{"compound": "Ni₂PtGe₄", "space_group": "R3̄m, #166", "method": "HSE06", "formation energy [eV/atom]": -0.33}
{"compound": "LiAg2NbS4", "space_group": "P-42m", "method": "PBEsol", "conduction-band effective mass [m_0]": 1.25}
{"compound": "Cu₂Rh", "space_group": "I4/mmm, #139", "method": "r2SCAN+rVV10", "formation energy [eV/atom]": 0.07}
{"compound": "SnInZn₂Pd₄", "space_group": "P4/mmm, #123", "method": "PET-OMAD-S (machine-learned potential)", "average volume per atom [Å³ per atom]": 15.5}
{"compound": "Ag₃Ti", "space_group": "P6₃/mmc, #194", "system": "-1% biaxial strain parallel to (0001)", "method": "EAM (force field)", "remark": "without LO-TO splitting", "highest Γ-point phonon frequency [1/cm]": 231}
{"compound": "Zn2SiO4", "space_group": "Pbam", "method": "PBEsol", "average volume per atom [Å³ per atom]": 9.1, "measured": "Zn2SiO4 (R-3): volume = 12.46 Å³/atom (diffraction)"}
{"compound": "ZnMg₃O₄", "space_group": "P4/mmm, #123", "system": "under uniaxial strain of -4.5% in the [100] direction", "method": "HSE06", "theoretical VBM–CBM gap [eV]": 4.46}
{"compound": "Cd₂PbS₂Se", "space_group": "Cmc2₁, #36", "method": "PBEsol", "formation energy [eV/atom]": -0.52}
{"compound": "AlIn₃S₆", "space_group": "Cm, #8", "method": "DD-r2SCANH", "theoretical VBM–CBM gap [eV]": 1.88}
{"compound": "CdBaO₂", "space_group": "P3₁21, #152", "method": "HSE06", "volumetric mass density [g/cm3]": 5.973, "mean nearest-neighbour (NN) spacing [Å]": 2.256, "unit-cell parameter a [Å]": 6.144, "c lattice constant [Å]": 7.187, "mean nearest-neighbour (NN) distance of cadmium for a coordination number of 4 [Å]": 2.187}
{"compound": "NiPt₂Co", "space_group": "C2/m, #12", "method": "r2SCAN", "unit-cell parameter a [Å]": 4.664, "unit-cell edge length b [Å]": 2.692, "c lattice constant [Å]": 8.678, "volumetric mass density [g/cm3]": 15.73, "mean nearest-neighbour (NN) spacing [Å]": 2.640, "mean nearest-neighbour (NN) distance of nickel for a coordination number of 12 [Å]": 2.667}
{"compound": "BiIn₃ZnTe₄", "space_group": "P1, #1", "method": "PET-OMat-S+D3(BJ) (machine-learned potential)", "formation energy [eV/atom]": -0.22}
{"compound": "CdMgK₂As₂", "space_group": "P4̄m2, #115", "method": "PET-OMAD-S (machine-learned potential)", "G_H [GPa]": 17.97, "polycrystalline Young's modulus (Hill) [GPa]": 44.34, "C11 [GPa]": 66.49, "C12 [GPa]": 9.80, "C13 [GPa]": 14.88, "C33 [GPa]": 41.45}
{"compound": "CuBa₂O₃", "space_group": "Immm, #71", "system": "+0.75% biaxial strain parallel to (001)", "method": "r2SCAN", "remark": "without LO-TO splitting", "highest Γ-point phonon frequency [1/cm]": 474}
{"compound": "Ti₃Se₂S₄", "space_group": "C2/m, #12", "system": "pressurized to 2 GPa", "method": "r2SCAN+D3(BJ)", "unit-cell parameter a [Å]": 5.921, "unit-cell edge length b [Å]": 10.25, "c lattice constant [Å]": 5.654, "volumetric mass density [g/cm3]": 4.158, "mean nearest-neighbour (NN) spacing [Å]": 2.424, "shortest Se–X distance (X in the first shell) [Å]": 2.516}
{"compound": "NiLa₂Si₃", "space_group": "Pmm2, #25", "method": "r2SCAN", "formation energy [eV/atom]": -0.83}